PtNi<sub>2</sub> (Immm, #71) / PBE / calculated band gap 0.00 eV
HfSTe (P3m1, #156), 2D sheet, 4 layers / LDA / density of states within about 0.2 eV of the Fermi level 0.229 states/eV per atom
SnSiGe2S4Se4 (Pm) / r2SCAN+D3(BJ) / lattice constant a 6.134 Å / lattice constant b 3.527 Å / lattice constant c 12.08 Å
BaSrRuO<sub>4</sub> (I4mm, #107) / PBEsol / volume 14.4 Å³ per atom
(11-20)-oriented wurtzite AlSb surface (P6<sub>3</sub>mc, #186), 8.7 Å film / PBEsol+D3(BJ) / ionization potential 5.17 eV [expt.: AlSb (phase not stated): ionisation energy 5.22 eV (photothreshold)]
BiSbTe3 (C2/m) / HSE06 / calculated smallest direct gap 0.276 eV
bronze-phase TiO<sub>2</sub> / PBE / lattice constant a 12.27 Å / lattice constant b 3.755 Å / lattice constant c 6.625 Å / β of the conventional cell 107.0 ° [expt.: a = 12.197, b = 3.754, c = 6.535 Å (on the paper's own axes)]
TaVN<sub>2</sub> (Imm2, #44) / PBE / formation energy -1.16 eV per atom
(001)-oriented cubic RbBH<sub>4</sub> surface (F-43m, #216), 10.4 Å film / PBE / distance between the film's outermost nuclei 8.460 Å / shortest distance between two atoms 1.231 Å
α-cristobalite GeO<sub>2</sub> (P4<sub>1</sub>2<sub>1</sub>2, #92) / MACE-MPA-0 (machine-learned potential) / volume 16.1 Å³ per atom [expt.: GeO2 (P42/mnm): volume 9.26 Å³/atom (diffraction)]
TiTaSi2 (R-3m), (11-20) surface, 5.4 Å film / r2SCAN / density of states within about 0.2 eV of the Fermi level 0.813 states/eV per atom
Sn<sub>2</sub>GeS<sub>2</sub>Se<sub>4</sub> (Cm, #8), 2D sheet, 2 layers / PBE+D3(BJ) (remark: doubtful: the gap is so narrow that the bands may be inverted) / hole mass (harmonic mean over directions) 0.348 m_e
Zr<sub>2</sub>CS MAX phase / optB88-vdW / density of states within about 0.4 eV of the Fermi level 0.239 states/eV per atom
(100)-oriented Hf<sub>3</sub>Si<sub>2</sub> surface (P4/mbm, #127), 10.5 Å film / r2SCAN / surface energy 2.52 J/m²
PdNiSi2 (P21/m), (001) surface, 17.8 Å film / MACE-MPA-0 (machine-learned potential) / surface energy 1.56 J/m²
MgHgSe2 (R3m), (11-20) surface, 8.6 Å film / SevenNet-0 (machine-learned potential) / surface energy 0.28 J/m²